Calculations on Al5N3PAs (Imm2, #44) with AM05 yield a theoretical band gap of 0.00 eV. Calculations on CsBe4Bi3 (P4/mmm, #123) with M06-SX (remark: doubtful: the gap is so narrow that the bands may be crossed or inverted) yield a theoretical band gap of 0.13 eV. With SCAN, we obtain for K2Te5 (C2/m, #12) a theoretical band gap of 0.38 eV. Calculations on Ag2ZnO4 (I41/a, #88) with HSE06@PBE yield a theoretical band gap of 2.08 eV. With optB88-vdW, we obtain for Mn2N (P63/mmc) a theoretical band gap of 0.00 eV. Calculations on Sr2MgAl7 (P-4m2) with HSE06 yield a theoretical band gap of 0.00 eV. With HSEsol, we obtain for YScGe2O7 (C2) a theoretical band gap of 5.79 eV. Calculations on CuSnBi (R-3m) (at 1.5 GPa) with HISS yield a theoretical band gap of 0.00 eV. Calculations on In2CuCrS4 (Amm2) with HSE06 yield a theoretical band gap of 0.00 eV. Calculations on skippenite (Bi2Se2Te) (R-3m) (+4.5% biaxial strain in the (11-20) plane) with LDA (VWN) yield a theoretical band gap of 0.63 eV. When unstrained Bi2Se2Te (alloy, R-3m) is measured, the band gap is 0.25 eV (ARPES at 10-80 K). With HSE06, we obtain for CaCuAsF (P4/nmm, #129) (ε_[100] = +0.5%, uniaxial) a theoretical band gap of 0.00 eV. Calculations on NbPt6Sn (P4/mmm) with AM05 yield a theoretical band gap of 0.00 eV.